Tl (Im-3m): theory against experiment

### Volume
| source | value | notes |
|---|---|---|
| lab | 29.25 Å³/atom | diffraction |
| r²SCAN+D3(BJ) | 29.08 Å³/atom | calculated |
| MACE-MPA-0 (machine-learned potential) | 31.68 Å³/atom | calculated |
| DFT-LDA | 27.16 Å³/atom | calculated |
| DFT (PBE) | 31.38 Å³/atom | calculated |
| vdW-DF-cx | 28.63 Å³/atom | calculated |
| PET-OMAD-S (machine-learned potential) | 28.49 Å³/atom | calculated |
| PET-OMat-S (machine-learned potential) | 31.39 Å³/atom | calculated |
| r2SCAN meta-GGA | 30 Å³/atom | calculated |
| revPBE | 33.53 Å³/atom | calculated |
| DFT (PBEsol) | 28.55 Å³/atom | calculated |
| PBE+D3(BJ) | 29.47 Å³/atom | calculated |
| CHGNet 0.3.0 (machine-learned potential) | 31.38 Å³/atom | calculated |
| rev-vdW-DF2 | 30.51 Å³/atom | calculated |
| SCAN | 29.37 Å³/atom | calculated |

### C11
| source | value | notes |
|---|---|---|
| lab | 43 GPa | at 523 K, by inelastic neutron scattering |
| vdW-DF-cx | 39.78 GPa | calculated |
| DFT (PBEsol) | 41.18 GPa | calculated |
| MACE-MPA-0 (machine-learned potential) | 22.06 GPa | calculated |
| DFT (PBE) | 30.6 GPa | calculated |
| DFT-LDA | 48.3 GPa | calculated |
| r2SCAN meta-GGA | 36.83 GPa | calculated |
| PET-OMAD-S (machine-learned potential) | 35.66 GPa | calculated |
| PET-MAD-S 1.6 (machine-learned potential) | 29.31 GPa | calculated |
| PET-OMat-S (machine-learned potential) | 32.67 GPa | calculated |
| r²SCAN+rVV10 | 40.74 GPa | calculated |
| rev-vdW-DF2 | 34.81 GPa | calculated |

### Density
| source | value | notes |
|---|---|---|
| lab | 11.54 g/cm³ | β |
| r²SCAN+rVV10 | 11.69 g/cm³ | calculated |
| DFT (PBEsol) | 11.88 g/cm³ | calculated |
| DFT (PBE) | 10.81 g/cm³ | calculated |
| r2SCAN meta-GGA | 11.28 g/cm³ | calculated |